First-principles data

Compound & Symmetry & System & Theory & Remark & Result & experiment \\
\hline
monoclinic Cd$_{2}$Hg$_{3}$Se$_{2}$Te$_{3}$ & Cm, no. 8 & (010) face, 9.2 Å film & r²SCAN & - & EA 4.26 eV & - \\
cubic GdScFe$_{4}$ & F-43m, no. 216 & Gd$_\text{Sc}$ (q = 0), 24-atom cell, from the pure elements & GGA-PBEsol & not the ground state & formation enthalpy 0.75 eV & - \\
monoclinic WMo$_{2}$ & C2/m, no. 12 & (010) face, 8.9 Å film & SevenNet-l3i5 (machine-learned potential) & - & surface energy γ 2.83 J m⁻² & - \\
trigonal TlAlPAs & P3m1, no. 156 & - & PET-OMAD-S (machine-learned potential) & - & average volume per atom 24.8 Å³/atom & - \\
rhombohedral ordered Mg$_{0.5}$Zn$_{0.5}$Se & R3m, no. 160 & (11-20) face, 8.2 Å film & PBE+D2 & - & calculated minimum direct energy gap 2.319 eV & - \\
B2 CoGa & - & Cu$_\text{Ga}$, 1 in 16 & GGA-PBE & - & density of electronic states g(E) within roughly 0.4 eV on either side of the Fermi level 0.592 states/eV per atom & - \\
hexagonal ordered Si$_{0.5}$Ge$_{0.5}$ & P-6m2, no. 187 & Ga$_\text{Si}$ (next to 4 Si), 1 in 36 & r²SCAN & doubtful & substitutional energy 0.09 eV & - \\
cubic Al$_{2}$Ti & Fm-3m, no. 225 & (111) face, 14.2 Å film & GGA-PBEsol & doubtful: the cells may differ in a second way, such as a distortion that only some of them made, so their differences needn't come from the stated change & density of electronic states g(E) within roughly 0.2 eV on either side of the Fermi level 1.141 states/eV per atom & - \\
orthorhombic AlSc$_{2}$N$_{3}$ & Immm, no. 71 & (001) face, 9.2 Å film & revPBE & - & calculated minimum direct energy gap 1.058 eV & - \\
tetragonal KLiZnS$_{2}$ & I-4m2, no. 119 & - & GGA-PBE & - & calculated bandgap energy 2.62 eV & - \\
cubic ordered PbSe$_{0.75}$S$_{0.25}$ & Pm-3m, no. 221 & - & GGA-PBE & - & modulus of rigidity (Hill average) 27.06 GPa; Hill-averaged Young's modulus 68.24 GPa; excess enthalpy over a mechanical mixture of Fm-3m PbS and Fm-3m PbSe 9.261 meV per atom; Poisson's ratio ν$_{H}$ in the Hill approximation 0.261; longitudinal wave speed c$_{L}$ in a polycrystal 3.286 km s⁻¹; shear sound speed (polycrystalline) 1.868 km s⁻¹ & - \\
β-NaFeO2-type zinc germanium nitride & - & (100) face, 8.2 Å film & GGA-PBEsol & - & EA 4.40 eV & - \\
trigonal In$_{2}$GaAs$_{2}$Sb & P3m1, no. 156 & - & PBE+rVV10L & - & density of electronic states g(E) within roughly 0.4 eV on either side of the Fermi level 0.090 states/eV per atom & - \\
β-GaSe & P63/mmc & sheet, 2 layers & HSE06+D3(BJ) & - & calculated minimum direct energy gap 2.426 eV & bulk GaSe (P63/mmc): smallest direct gap = 1.97 eV (powder, diffuse reflectance) \\
monoclinic BaSbCl & Cc, no. 9 & - & GGA-PBE & - & heat of formation -1.10 eV/atom & - \\
monoclinic BaSrF$_{2}$I$_{2}$ & P2$_{1}$/m, no. 11 & - & SevenNet-0 (machine-learned potential) & - & average volume per atom 35.5 Å³/atom & - \\
MgZn3O4 & Pm-3m & - & GGA-PBE & - & average volume per atom 10.0 Å³/atom & - \\
scheelite zirconium germanate & - & (001) face, 5.3 Å film & PET-OMAD-S (machine-learned potential) & - & surface energy γ 1.03 J m⁻² & - \\
tetragonal ZrTa$_{2}$HfN$_{2}$ & P4mm, no. 99 & Ta$_\text{Hf}$ (q = 0), 24-atom cell, from the pure elements & r²SCAN & doubtful: it includes the strain energy of another functional's geometry & formation enthalpy 0.35 eV & - \\
tetragonal MgMnGe & P4/nmm, no. 129 & (100) face, 3.9 Å film & RPBE & - & magnetization M 1.15 μB per atom & - \\
tetragonal AgCu$_{2}$AuSn$_{2}$ & I4mm, no. 107 & (100) face, 4.1 Å film & PBE+D3(BJ) & doubtful: it includes the strain energy of another functional's geometry & surface energy γ 1.19 J m⁻² & - \\
hcp elemental silver & P6$_{3}$/mmc, no. 194 & (0001) face, 4.7 Å film & LDA & doubtful: it includes the strain energy of another functional's geometry & surface energy γ 1.15 J m⁻² & Ag (Fm-3m): mean surface energy = 1.13 J/m² \\
trigonal HgZnSSe & P3m1, no. 156 & (11-20) face, 6.0 Å film & PW91 & - & ionization potential 5.80 eV & - \\
Au (gold) & - & (111) thin film, about 7 Å thick & LDA & - & density of electronic states g(E) within roughly 0.2 eV on either side of the Fermi level 0.319 states/eV per atom & - \\
trigonal SnSi$_{2}$Ge$_{3}$ & P3m1, no. 156 & Sb$_\text{Ge}$ (next to 1 Si and 3 Sn), 1 in 12 & GGA-PBE & - & lattice parameter a 4.123 Å; lattice constant c 10.20 Å; average distance from the dopant site to its 4 nearest neighbors 2.741 Å; lattice volume change on a per-atom basis 2.358 % & - \\
trigonal Cd$_{3}$Hg$_{3}$S$_{3}$Te$_{2}$Se & P31m, no. 157 & - & Stillinger-Weber (force field) & - & compression modulus 52 GPa & - \\
rhombohedral YSc$_{3}$InN$_{5}$ & R3m, no. 160 & S$_\text{N}$ (site 5 of 5), 1 in 20 & MACE-MPA-0 (machine-learned potential) & - & substitutional energy 0.56 eV & - \\
cubic AgLiS & F-43m, no. 216 & - & PET-OMAD-S (machine-learned potential) & - & modulus of rigidity (Hill average) 17.94 GPa; Hill-averaged Young's modulus 48.57 GPa; elastic modulus C$_{11}$ 77.40 GPa; elastic modulus C$_{12}$ 44.15 GPa; elastic modulus C$_{44}$ 18.87 GPa; Poisson's ratio ν$_{H}$ in the Hill approximation 0.353 & - \\
rhombohedral Sb2Te3 & R-3m & Bi substituting for Te (3-fold site), 1 in 21 & PET-OMAD-S (machine-learned potential) & doubtful: it includes the strain energy of another functional's geometry & substitutional energy 0.27 eV & - \\
monoclinic FeCoPdNi & Pm, no. 6 & - & GGA-PBEsol & - & calculated bandgap energy 0.00 eV & - \\
cubic Te (tellurium) & Pm-3m, no. 221 & V$_\text{Te}$ (q = 0), 32-atom cell & GGA-PBE & - & density of electronic states g(E) within roughly 0.4 eV on either side of the Fermi level 0.595 states/eV per atom & - \\
KAlMo2O8 & P-3m1 & (10-10) surface, 9.7 Å film & HSE06@PBE & - & EA 5.52 eV & - \\